First-principles data

GFN1-xTB (tight binding) run on NbMoSSe3 (P3m1) (remark: doubtful: it relaxed to a cell whose proportions differ from the given one's by over 8%) finished: average volume per atom = 18.2 Å3/atom
r²SCAN run on Ga3InN3As (P3m1) finished: average volume per atom = 15.1 Å3/atom
SCAN run on NbRh2 (Fd-3m) finished: average volume per atom = 15.2 Å3/atom
HSE06 run on LaAu2Sn2 (P21/m) finished: average volume per atom = 24.4 Å3/atom
PET-OMat-S (machine-learned potential) run on Zr4AgAl3 (I4/mmm) finished: average volume per atom = 19.5 Å3/atom
BEEF-vdW run on ScBi2S4Br (C2/m) finished: average volume per atom = 26.5 Å3/atom
HISS run on Zr8Pd (I4/mmm) finished: average volume per atom = 22.1 Å3/atom
PBEsol run on In2CrN3 (C2/m) finished: average volume per atom = 11.4 Å3/atom
r²SCAN run on LiCaN (P42/mmc) finished: average volume per atom = 15.4 Å3/atom
LDA run on NiAs-type IrSn finished: average volume per atom = 18.7 Å3/atom; vs experimental value: volume 19.05 Å³/atom (diffraction)
LDA run on hexagonal LiO (P63/mmc) finished: average volume per atom = 7.7 Å3/atom; vs experimental value: volume 8.47 Å³/atom (diffraction)
PET-OMAD-S+D3(BJ) (machine-learned potential) run on Cs2SnCl2I2 (I4/mmm), under biaxial strain of +1.6% in the (100) plane finished: average volume per atom = 39.8 Å3/atom
LDA run on TiRuNiAl (F-43m) finished: average volume per atom = 12.7 Å3/atom
r2SCAN+rVV10 run on Au2Br3Cl (Pm), under 4 GPa finished: average volume per atom = 22.9 Å3/atom
rev-vdW-DF2 run on Cs2Sn2Br5Cl (Pmc21) finished: average volume per atom = 36.6 Å3/atom
r²SCAN run on In5N2PSb2 (Cm) finished: average volume per atom = 23.9 Å3/atom